DFT results

HfTi (Cm), neutral Ti vacancy (site 3 of 3), 36-atom cell | PBEsol | mean outward relaxation of the nearest neighbours around the defect: -0.004 Å | max. displacement of host atoms: 0.099 Å
VNb3(100) (Pmma), film 6.4 angstroms in thickness | PBEsol | density of states N(E) averaged over approximately E_F ± 0.2 eV: 1.697 states/eV per atom
rock-salt PbTe | PBE | atomic volume: 35.4 Å^3/atom; vs expt.: volume 33.73 Å³/atom (diffraction)
Al2InGa3N3P3 (P31m), neutral P vacancy (next to 1 Al and 3 Ga), 36-atom cell, from the pure elements | PBEsol | ΔE_f: 1.27 eV
alpha-Zr(11-20), film 4.8 angstroms in thickness | LDA | density of states N(E) averaged over approximately E_F ± 0.4 eV: 1.663 states/eV per atom
W, (001)-oriented slab, ≈14 Å thick, W → Mo substitution at the outermost W sites | PBEsol | E_vac − E_F: 3.98 eV
MoSSe (P-6m2), N_S center, 12.5% N substitution | PBE+D3(BJ) | cell parameter a: 3.198 Å | cell length c: 12.33 Å | average bond length at the dopant site (3 nearest neighbors): 2.015 Å | relative change in volume per atom: -1.460 %
ordered ZnS0.5Se0.5 (P3m1), Zn_i× center, pure-element reservoirs, 36-atom supercell | r2SCAN+D3(BJ) | ΔE_f: 3.05 eV
ordered Ge0.25Si0.75 (P1) | PBEsol | cell parameter a: 3.887 Å | cell length b: 6.741 Å | cell length c: 10.27 Å
ordered Sr0.25Ca0.75Mg2 (P3m1) | MACE-MPA-0 (machine-learned potential) | atomic volume: 29.1 Å^3/atom
GaInCu2O4 (Pnnm), Cl_O center (next to 1 Cu, 1 Ga and 2 In), 12.5% Cl substitution | PBE | cell parameter a: 5.805 Å | cell length b: 11.89 Å | cell length c: 3.165 Å | average bond length at the dopant site (4 nearest neighbors): 2.581 Å | relative change in volume per atom: 6.164 %
Ga4Al2As5N (Pm) | PBEsol | atomic volume: 20.2 Å^3/atom
AgNiAl (I4mm), (110) surface, 8.5 Å film | r2SCAN | E_vac − E_F: 4.74 eV
BaB2S4 (Cc), V_B× center (3-fold site), supercell of 28 atoms | optB88-vdW | theoretical largest energy gap near the Fermi level: 1.335 eV | theoretical E_LUMO − E_HOMO: 0.368 eV
NiCoSi4(110) (I41/amd), film 5.7 angstroms in thickness | r2SCAN | density of states N(E) averaged over approximately E_F ± 0.2 eV: 0.543 states/eV per atom
ordered Ga0.5Al0.5N(11-20) (P3m1), film 4.7 angstroms in thickness | LDA | specific surface energy: 2.43 J m⁻²
Sn3Se2Te(100) (Immm), film 4.4 angstroms in thickness | LDA | conduction band minimum below the vacuum level: 3.99 eV
BN (F-43m), Si substituting for B, 1 in 27 | LDA+U (remark: doubtful) | net spin magnetisation per cell: 0.098 Bohr magnetons | maximum site-projected spin moment: 0.002 Bohr magnetons
SnGeBi4Te8 (C2/m), 2D sheet, N = 2 layers | HSE06 | conduction band minimum below the vacuum level: 4.31 eV
AlBiS3 (P3m1), 2D sheet, N = 2 layers | PBE+D3(BJ) | average nearest-neighbor distance: 2.422 Å | distance between the outermost atomic planes: 15.89 Å | average layer-to-layer distance: 9.411 Å
half-Heusler NiTiSi(110), film 7.8 angstroms in thickness | PBEsol | VBM depth below vacuum: 4.14 eV
NiCoTe4 (P-3m1) | MACE-MPA-0 (machine-learned potential) (remark: without LO-TO splitting) | highest optical phonon frequency at Γ: 212 cm⁻¹
ordered Sr0.5Ca0.5Te (P4/mmm) | LAK (remark: doubtful: it includes the strain energy of another functional's geometry) | ΔE_f: -1.79 eV atom⁻¹
Au3K3Sb2 (R-3m), V_Sb× center, supercell of 32 atoms | PBEsol | mean outward relaxation of the nearest neighbours around the defect: 0.116 Å | max. displacement of host atoms: 0.408 Å
Nb3CN2 (Immm), (010) surface, 6.6 Å film | PBEsol | E_vac − E_F: 3.38 eV
Cd2ZnSe2Te(11-20) (P3m1), film 6.6 angstroms in thickness | r2SCAN | average nearest-neighbor distance: 2.542 Å | vertical distance between the film's topmost and bottommost nuclei: 4.670 Å | closest atom–atom distance: 2.379 Å
Ga2TeS, sheet | r2SCAN | theoretical bandgap: 1.36 eV
B2NP(11-20) (R3m), film 7.2 angstroms in thickness | rSCAN | VBM depth below vacuum: 5.26 eV
SrBiO2Br (Cmcm) | PBEsol (remark: doubtful: it includes the strain energy of another functional's geometry) | ΔE_f: -2.03 eV atom⁻¹
rock-salt LaP(001) (Fm-3m), film 12.0 angstroms in thickness | LDA+SOC | E_vac − E_F: 3.94 eV
tetragonal LaVO4 (I41/amd), (100) surface, 11.3 Å film | PBE | specific surface energy: 0.41 J m⁻²
Al2AgCo (P4/mmm), V_Ag× center, supercell of 32 atoms | PBEsol | mean outward relaxation of the nearest neighbours around the defect: -0.043 Å | max. displacement of host atoms: 0.061 Å